Simulation summary

Q: What does DFT (PBEsol) give for AlGaZnSO3 [#1]?
A: The volume is 14.1 Å³ per atom.

Task: estimate the DFT (PBEsol) result for Rh3CuLi2S6 [#148].
Answer: elastic Debye temperature 340.1 K

Q: What does DFT (PBEsol) give for Au4SrAs2 [R-3m]?
A: The formation energy is -0.31 eV per atom.

Task: estimate the r2SCAN meta-GGA result for Mg5Se2Te3 [#160].
Answer: hole mass (harmonic mean over directions) 0.582 m_e

Q: What does r2SCAN+D3(BJ) give for InAlSc2O6 [#14]?
A: The volume is 10.5 Å³ per atom.

Task: estimate the PET-OMAD-S (machine-learned potential) result for Au2ScHgSi2 [#187] (+4.5% equibiaxial strain in (0001)) (remark: without LO-TO splitting).
Answer: highest zone-center phonon frequency 282 cm⁻¹

Task: estimate the r2SCAN meta-GGA result for pyrite-type magnesium peroxide.
Answer: calculated band gap 4.69 eV
In experiments on MgO2 (Pa-3), the optical gap is 4.41 eV (nanostructure, UV-Vis absorption).

Task: estimate the PET-OMat-S (machine-learned potential) result for Cs2ZnTiTe4 [I-42m].
Answer: elastic constant C44 5.77 GPa, Poisson's ratio (Hill average) 0.306, longitudinal speed of sound in a polycrystal 2.232 km/s, transverse speed of sound in a polycrystal 1.180 km/s and elastic Debye temperature 115.9 K